## SrPtAuSn2 (space group P4/nmm)
DFT (PBEsol) results
remark: doubtful
electronic DOS in a window of about ±0.2 eV centered on the Fermi energy: 0.385 states/eV per atom

## Tl4PbTe3 (space group I4/mcm)
DFT (r2SCAN) results
lattice constant a: 8.959 Å
c-axis lattice parameter: 13.31 Å
experimental value: a = 8.841 Å (tetragonal)

## BaSn2O3 (space group Imma)
LAK results
remark: doubtful: it includes the strain energy of another functional's geometry
ΔHf: -2.03 eV atom⁻¹

## In3Al2P5(010) surface (space group Cm), thickness t = 6.1 Å
DFT (PBEsol) results
calculated bandgap energy: 0.59 eV
experimental value: In3Al2P5 (alloy, P63mc): band gap 2.23 eV (nanostructure, 300 K, photoluminescence)

## W2Rh9Ga (space group P4/mmm), Ta substituting for W, 1 in 8
DFT (PBEsol) results
electronic DOS in a window of about ±0.4 eV centered on the Fermi energy: 0.712 states/eV per atom

## BaMg5Pt2(010) surface (space group Immm), thickness t = 4.1 Å
SevenNet-l3i5 (machine-learned potential) results
E_surf: 0.67 J m-2

## Nb2VC2 (space group C2/m), (001) surface, 5.5 Å film
DFT (r2SCAN) results
electronic DOS in a window of about ±0.2 eV centered on the Fermi energy: 0.692 states/eV per atom

## MgZn7S5Se3 (space group Cm), neutral Vac_S center (site 2 of 5), calculated in a cell of 32 atoms
hybrid DFT (HSE06) results
calculated maximum gap around the Fermi energy: 2.412 eV
calculated gap between the highest occupied and lowest unoccupied levels: 2.412 eV